Calculated properties

GaInLi2Te4 (space group I-4) | HSE06 hybrid DFT | calculated VBM–CBM gap 2.43 eV
Ni2La2GeSi (space group P-6m2) | HSE06 hybrid DFT (remark: doubtful: it includes the strain energy of another functional's geometry) | heat of formation -0.73 eV/atom
Fr6Se2IBr (space group P-6m2) | DFT (PBEsol) (remark: without LO-TO splitting) | maximum zone-center phonon frequency (no LO-TO splitting) 141 cm-1
VAg2PO6 (space group C2/m), at a pressure of 4 GPa | r2SCAN+D3(BJ)-ATM | mean electronic dielectric constant ε∞ 4.795 | polarization-averaged long-wavelength refractive index 2.190
V2PtS4Se2 (space group C2/m), fixed PtNb2S4Se2 cell | BEEF-vdW | electronic DOS in a window of about ±0.2 eV centered on the Fermi energy 0.224 states/eV per atom
Rb3SbSe4 (space group I-43m) | evGW0@PBEsol | calculated lowest direct band-gap energy E_dir 3.578 eV
cubic GaMn3 (space group Fm-3m) | r2SCAN meta-GGA | electronic DOS in a window of about ±0.2 eV centered on the Fermi energy 0.592 states/eV per atom | average Fermi velocity 4.000 10⁵ m/s | near-EF spin polarization -9.01 % | maximum site-projected spin moment 3.877 Bohr magnetons; vs lab value: GaMn3 (I4/mmm): ordered moment = 2 μB (powder, for Mn, neutron diffraction)
BiLi2RbBrCl5 (space group P1) | DFT (PBEsol) | εs 9.1